Computed values

Task: estimate the DFT-r2SCAN result for AlGaSeS₂ in Cc.
Answer: calculated electronic band gap 2.31 eV

Task: estimate the r²SCAN, from the optical spectrum result for Sc₃SbSe₂ in P3̄m1.
Answer: free-carrier plasma frequency ω_p 4.04 eV

Q: What does DFT-r2SCAN give for the (201) facet of Sc₄S₃ in Cmmm?
A: The surface energy γ is 0.72 J/m^2.

Task: estimate the phonons alone in r²SCAN, at 300 K result for VNbGeC in P3̄m1.
Answer: r2SCAN electron mean free path at 300 K, including any spin-orbit correction 5.0 nm and phonon contribution to the electrical resistivity at 300 K 30.61 μΩ-cm

Q: What does r²SCAN+rVV10 give for Sc3Ni2 in P4/mbm?
A: The heat of formation is -0.33 eV atom⁻¹.

Task: estimate the DFT-r2SCAN result for the (101̄0) facet of Ga₂Ti₆N in P3̄m1.
Answer: surface energy γ 1.89 J/m^2

Task: estimate the DFT-HSE06 result for ilmenite TiCdO₃ in R3̄.
Answer: calculated smallest direct gap 4.75 eV, ρ_calc 5.87 g/cm³ and energy relative to competing phases -20 meV/atom
When it is measured, the density is 5.8 g/cm³ (ilmenite). When TiCdO3 (R-3) is measured, the band gap is 4.03 eV (film, 174.85 nm, UV-Vis transmission).

Q: What does DD-RSH-CAM with spin-orbit coupling give for BaLa2O4 in Pnma?
A: The calculated smallest vertical gap relative to the band gap E_g, both from DD-RSH-CAM is 0.10 eV.

Task: estimate the r²SCAN+rVV10 result for the (111̄) facet of In₂Cu₂Te₃S in C2.
Answer: surface energy γ 0.49 J/m^2

Q: What does DFT-HSE06 give for GaCu₂S₃ in Cc?
A: The calculated electronic band gap is 0.00 eV.

Task: estimate the the bands' velocities (r²SCAN, with PBEsol's spin-orbit correction) result for Sn₃GaSc₂ in Amm2 (spin-orbit: if heavy).
Answer: Drude plasma energy at the r2SCAN level, with any correction for the spin-orbit interaction 5.03 eV

Q: What does DFT-HSE06 give for NbLi₇O₆ in R3?
A: The heat of formation is -2.22 eV atom⁻¹.

Task: estimate the r²SCAN+rVV10 result for BN in Fmm2.
Answer: frequency of the highest optical mode at q = 0 neglecting LO–TO splitting 1376 cm⁻¹, Raman shift of the strongest line from 700 to 1400 cm⁻¹ 1376 cm⁻¹, Raman scattering efficiency of the strongest peak in the 700–1400 cm⁻¹ range 124.9 10⁻⁹ per cm and steradian, integrated intensity of the strongest Raman peak between 700 and 1400 cm⁻¹ relative to the whole spectrum 51 % and total Raman efficiency S_tot in the 700–1400 cm⁻¹ window without LO lines 244.6 10⁻⁹ per cm and steradian
Experiment gives BN (hexagonal, AA' stacking, P63/mmc) a highest zone-centre phonon of 1366 cm⁻¹ (Raman spectroscopy).

Q: What does HSE06 with spin-orbit coupling give for As₂Te₂Se in R3̄m?
A: The E_inv (HSE06, negative for inverted bands) is 0.36 eV, the energy gap E_g from HSE06 with spin-orbit interaction is 0.36 eV and the topological energy gap from the HSE06 hybrid functional is 0.00 eV.

Task: estimate the DFT-HSE06 result for Cu₂SeCl in I4̄2d.
Answer: calculated electronic band gap 0.00 eV

Q: What does DFT-r2SCAN give for Be₃ZnTe₄ in R3m?
A: The heat of formation is -0.47 eV atom⁻¹.

Task: estimate the AMSET without the carriers' screening of phonons (r²SCAN's bands fitted to HSE06's, with spin-orbit coupling) result for In₂Ag₂SiSe₆ in Cc.
Answer: fraction of electron scattering due to polar phonons in the pure crystal at 600 K 98 %, AMSET n-type PF_best/PF_worst at 600 K and the optimal doping for the best axis 1.2, (S²σ)_max along the best-performing axis (n-type, T = 600 K, AMSET) 4.2 μW/(cm K²), n-type electrical conductivity from AMSET at a carrier density of 10¹⁹ cm⁻³ and T = 600 K 107 S/cm and AMSET-calculated mobility at 600 K for an electron concentration of 10¹⁹ cm⁻³ 67 cm²/(V s)

Task: estimate the r²SCAN+rVV10 result for the (112) surface of NbMo5 in Cmmm.
Answer: E_vac − E_F 3.88 eV

Q: What does r²SCAN+rVV10 give for the (110) facet of Ge₂AsTe₆ in C2/c?
A: The ionization potential (IP) is 5.09 eV.

Q: What does r²SCAN+U give for SrNi2(PO4)2 in P-1?
A: The modulus of rigidity is 48 GPa and the E-modulus is 121 GPa.

Q: What does r²SCAN+rVV10 give for ZnBaPF in P4/nmm?
A: The bulk modulus is 63 GPa.

Task: estimate the DFT-r2SCAN result for GaZnTlO₄ in R3m.
Answer: calculated smallest direct gap 0.86 eV

Q: What does r²SCAN+rVV10 give for ZnLi₂GeO₄ in Pc?
A: The aa component of the lattice thermal conductivity tensor at 300 K (BTE with r2SCAN force constants) is 15.61 W m-1 K-1, the phonon thermal conductivity along b at 300 K from r²SCAN Boltzmann transport calculations is 13.51 W m-1 K-1, the κ_ph ∥ c (300 K, BTE, r2SCAN) is 13.88 W m-1 K-1, the phonon mean-free-path at a normalised accumulated thermal conductivity of 0.5 at 300 K (Peierls–Boltzmann equation, r²SCAN) is 114.3 nm, the isotopically pure average lattice thermal conductivity at 300 K (r2SCAN, BTE) is 14.66 W m-1 K-1 and the fractional four-phonon contribution to the inverse lifetime of heat-carrying phonons at 300 K from Boltzmann transport theory at the r2SCAN level is 4.6 %.

Task: estimate the DFT-r2SCAN result for Mg₂CaSb₂ in P3̄m1.
Answer: ρ_calc 3.88 g/cm³, energy relative to competing phases -98 meV/atom and atomization energy per atom 3.01 eV atom⁻¹
Experiment gives Mg2CaSb2 (P-3m1) a density of 3.95 g/cm³ (Al2CaSi2 type, direct density measurement).

Q: What does DD-r²SCANH with spin-orbit coupling give for WCs₂O₄ in Pnma?
A: The calculated electronic band gap is 8.60 eV.

Q: What does r²SCAN+rVV10 give for andalusite (Al₂SiO₅)?
A: The bulk modulus is 162 GPa.
Measurements on it find a bulk modulus of 159 GPa (andalusite).

Task: estimate the DFT-r2SCAN result for TiLi₂N₂ in P3̄m1.
Answer: volume 8.7 A^3/atom

Task: estimate the DFT-r2SCAN result for TiNiSi-type RuScSi.
Answer: bulk modulus 162 GPa

Q: What does DD-RSH-CAM with spin-orbit coupling give for Ti₃GeO₈ in Cmmm?
A: The calculated electronic band gap is 3.90 eV.

Task: estimate the DFT-HSE06 result for Tl2SnAs2S6 in P-3.
Answer: calculated smallest direct gap 1.80 eV and calculated band gap including spin-orbit coupling 1.64 eV
Experimentally, Tl2SnAs2S6 (P-3) has an optical gap of 1.68 eV (at an unstated temperature, by diffuse reflectance).

Task: estimate the DFT-r2SCAN result for Ga₅Ru₃Sm₂ in Ibam.
Answer: volume 18.1 A^3/atom

Task: estimate the DFT-r2SCAN result for B2 CoFe in Pm3̄m.
Answer: TDDFT absorption depth at 30.4 nm 15.9 nm, TDDFT absorption depth at 58.4 nm 6.9 nm, reflectance at a wavelength of 30.4 nm from time-dependent density functional theory 0.99 % and reflectance at a wavelength of 58.4 nm from time-dependent density functional theory 12.2 %